DFT results

Compound, Space group, System, Functional, Result, expt.
GeTiO4, "Cc, monoclinic", -2% biaxial strain in the (100) plane, r2SCAN, a-axis length 5.676 angstrom; theoretical density 2.598 g/cc; mean nearest-neighbor separation 1.746 angstrom; shortest O–neighbor distance in the first coordination shell 1.734 angstrom; maximum first-shell bond length around oxygen 1.807 angstrom; strain perpendicular to the (100) plane 1.460 %, -
wurtzite zinc oxide, "P63mc, hexagonal", -0.8% biaxial strain in the (11-20) plane, r2SCAN, a-axis length 3.227 angstrom; unit cell dimension c 5.189 angstrom; theoretical density 5.723 g/cc; mean nearest-neighbor separation 1.970 angstrom; shortest O–neighbor distance in the first coordination shell 1.970 angstrom; maximum first-shell bond length around oxygen 1.980 angstrom, "unstrained ZnO (P63mc): a = 3.25, c = 5.2 Å; unstrained ZnO (zincite, P63mc): density 5.68 g/cm³ (specific gravity)"
Sr2Ag6AlGa3, P-6m2, -, PBEsol, a-axis length 5.728 angstrom; unit cell dimension c 8.506 angstrom; theoretical density 7.272 g/cc; mean nearest-neighbor separation 2.791 angstrom, -
Y2Ir3Ga, R-3m, -, r2SCAN, a-axis length 5.548 angstrom; unit cell dimension c 12.05 angstrom; theoretical density 12.78 g/cc; mean nearest-neighbor separation 2.699 angstrom, -
Ta4W5, P-3m1, -, r2SCAN, a-axis length 4.559 angstrom; unit cell dimension c 8.355 angstrom; theoretical density 18.14 g/cc; mean nearest-neighbor separation 2.735 angstrom, -
Ag2Ga2SeSTe2, C2, -, HSE06, a-axis length 12.81 angstrom; unit cell dimension b 6.296 angstrom; unit cell dimension c 6.027 angstrom; theoretical density 5.551 g/cc; mean nearest-neighbor separation 2.480 angstrom; conventional unit cell angle β 117.4 degrees, -
Zn2Hg3Te5, "I-4m2, tetragonal", -2.4% uniaxial strain along [001], r2SCAN, a-axis length 4.552 angstrom; unit cell dimension c 31.27 angstrom; theoretical density 7.023 g/cc; mean nearest-neighbor separation 2.732 angstrom; shortest Te–neighbor distance in the first coordination shell 2.673 angstrom; maximum first-shell bond length around tellurium 2.827 angstrom, -
ZrAg2Cl6, "R-3, rhombohedral", -, r2SCAN, a-axis length 6.682 angstrom; unit cell dimension c 17.72 angstrom; theoretical density 3.778 g/cc; mean nearest-neighbor separation 2.511 angstrom, -
FeB-type TiSi, Pnma, +0.5% biaxial strain in the (001) plane, r2SCAN, a-axis length 6.539 angstrom; unit cell dimension b 3.652 angstrom; unit cell dimension c 4.975 angstrom; theoretical density 4.247 g/cc; mean nearest-neighbor separation 2.479 angstrom; shortest Ti–neighbor distance in the first coordination shell 2.562 angstrom, "TiSi (Pnma): a = 6.55, b = 3.64, c = 4.99 Å (published cell of synthetic TiSi, on the paper's own axes); unstrained TiSi (orthorhombic, Pnma): density 4.34 g/cm³ (printed as specific gravity)"
AlInSe3, "C2/m, monoclinic", -, r²SCAN+D3(BJ), a-axis length 13.26 angstrom; unit cell dimension b 3.853 angstrom; unit cell dimension c 10.43 angstrom; theoretical density 4.737 g/cc; mean nearest-neighbor separation 2.445 angstrom; conventional unit cell angle β 94.64 degrees, -
CdMgO2, "R-3m, rhombohedral", -, r2SCAN, a-axis length 3.140 angstrom; unit cell dimension c 15.75 angstrom; theoretical density 6.248 g/cc; mean nearest-neighbor separation 2.192 angstrom, -
Sn2ZnCdAs4, "I-4, tetragonal", at 4.5 GPa, r2SCAN, a-axis length 5.862 angstrom; unit cell dimension c 11.68 angstrom; theoretical density 5.916 g/cc; mean nearest-neighbor separation 2.477 angstrom, -
OsNb11, "Immm, orthorhombic", -, r2SCAN, a-axis length 4.640 angstrom; unit cell dimension b 6.566 angstrom; unit cell dimension c 13.83 angstrom; theoretical density 9.553 g/cc; mean nearest-neighbor separation 2.801 angstrom; shortest Os–neighbor distance in the first coordination shell 2.781 angstrom, -
CuScS2, "P3m1, trigonal", -, r2SCAN, a-axis length 3.734 angstrom; unit cell dimension c 5.998 angstrom; theoretical density 3.959 g/cc; mean nearest-neighbor separation 2.344 angstrom, "a = 3.733, c = 6.098 Å (diffraction)"
CoFe2, "I4/mmm, tetragonal", -, r2SCAN, a-axis length 2.831 angstrom; unit cell dimension c 8.617 angstrom; theoretical density 8.204 g/cc; mean nearest-neighbor separation 2.447 angstrom; shortest Co–neighbor distance in the first coordination shell 2.447 angstrom; maximum first-shell bond length around cobalt 2.447 angstrom, -
ZnPt2TiLa, "I-4m2, tetragonal", -, r2SCAN, a-axis length 4.070 angstrom; unit cell dimension c 11.98 angstrom; theoretical density 10.75 g/cc; mean nearest-neighbor separation 2.718 angstrom; shortest La–neighbor distance in the first coordination shell 3.190 angstrom; maximum first-shell bond length around lanthanum 3.190 angstrom, -
Rh2MoW3, "Fmm2, orthorhombic", -, r2SCAN, a-axis length 5.027 angstrom; unit cell dimension b 8.646 angstrom; unit cell dimension c 8.658 angstrom; theoretical density 15.06 g/cc; mean nearest-neighbor separation 2.522 angstrom, -
NaNO2, Imm2, at 2.5 GPa, PBEsol, a-axis length 3.373 angstrom; unit cell dimension b 5.369 angstrom; unit cell dimension c 5.404 angstrom; theoretical density 2.342 g/cc; mean nearest-neighbor separation 1.546 angstrom; shortest O–neighbor distance in the first coordination shell 1.265 angstrom, "NaNO2 (Imm2): a = 3.642, b = 5.375, c = 5.653 Å (diffraction, on the paper's own axes); NaNO2 (orthorhombic, Imm2) at ambient pressure: density 2.17 g/cm³ (273 K)"
AgRbS, "P63/mmc, hexagonal", -, HSE06, a-axis length 4.398 angstrom; unit cell dimension c 9.845 angstrom; theoretical density 4.538 g/cc; mean nearest-neighbor separation 2.872 angstrom, -
CuAu-ordered copper indium sulfide, "P-4m2, tetragonal", -0.5% biaxial strain in the (001) plane, HSE06, a-axis length 3.929 angstrom; unit cell dimension c 5.559 angstrom; theoretical density 4.693 g/cc; mean nearest-neighbor separation 2.374 angstrom; shortest Cu–neighbor distance in the first coordination shell 2.340 angstrom; maximum first-shell bond length around copper 2.340 angstrom, "unstrained CuInS2 (chalcopyrite, I-42d): density 4.71 g/cm³; unstrained CuInS2 (P-4m2): a = 3.932, c = 5.498 Å (single crystal, single-crystal X-ray diffraction)"
AuPt5, "P4/mmm, tetragonal", -, r2SCAN, a-axis length 2.810 angstrom; unit cell dimension c 11.89 angstrom; theoretical density 20.75 g/cc; mean nearest-neighbor separation 2.778 angstrom; shortest Pt–neighbor distance in the first coordination shell 2.769 angstrom; maximum first-shell bond length around platinum 2.873 angstrom, -
AlCuLa2, "Pmm2, orthorhombic", -, PBEsol, a-axis length 3.638 angstrom; unit cell dimension b 4.740 angstrom; unit cell dimension c 5.481 angstrom; theoretical density 6.471 g/cc; mean nearest-neighbor separation 2.948 angstrom, -
niobium arsenide, "I41md, tetragonal", -1% biaxial strain in the (110) plane, r2SCAN, a-axis length 3.446 angstrom; unit cell dimension c 11.67 angstrom; theoretical density 8.047 g/cc; mean nearest-neighbor separation 2.601 angstrom; shortest As–neighbor distance in the first coordination shell 2.601 angstrom; maximum first-shell bond length around arsenic 2.633 angstrom, "unstrained NbAs (tetragonal, I41md): a = 3.454, c = 11.684 Å (powder, 300 K, synchrotron XRD), density 7.93 g/cm³"
CdAg2SiSe3Te, "Cm, monoclinic", +1.5% biaxial strain in the (100) plane, HSE06, a-axis length 8.477 angstrom; unit cell dimension b 8.469 angstrom; unit cell dimension c 7.542 angstrom; theoretical density 5.389 g/cc; mean nearest-neighbor separation 2.470 angstrom; shortest Ag–neighbor distance in the first coordination shell 2.679 angstrom, -